First-principles data

Calculations on Li2MnCl5 in C2/m with r2SCAN+U+rVV10 yield a largest atomic moment of 3.75 μB, a magnetisation of 0.00 T and a lead of parallel spins over the best other order of -37 meV per magnetic atom.
With r2SCAN+U, we obtain for strontium iron oxide (Sr$_{4}$Fe$_{4}$O$_{11}$) in C2/m a largest atomic moment of 3.78 μB, a magnetisation of 0.00 T and a lead of parallel spins over the best other order of -57.8 meV per magnetic atom. Experimentally, Sr4Fe4O11 (Cmmm) has an ordered moment of 3.55 μB (for Fe, the largest, as the other Fe site stays paramagnetic).